Formula; Space group; System; expt.; Theory; Result
aluminium niobate (AlNbO4); F-43m; -; -; r2SCAN meta-GGA; mean electron mass 2.38 m_e
Ir3CoW2; R-3m; cell parameters taken from Nb2CoIr3; -; AM05; "density of states within about 0.2 eV of the Fermi level 1.309 states/eV per atom; spin polarisation near the Fermi level -18.52 %; largest spin moment on one atom 0.983 μB"
K2MgCl2I2; I4/mmm; -; -; DFT-LDA; mean electron mass 0.37 m_e
L12 Fe3Pt; Pm-3m; -; ordered moment 2.7 μB (for Fe); TPSS; "density of states within about 0.4 eV of the Fermi level 1.067 states/eV per atom; spin polarisation near the Fermi level -59.14 %; largest spin moment on one atom 2.748 μB"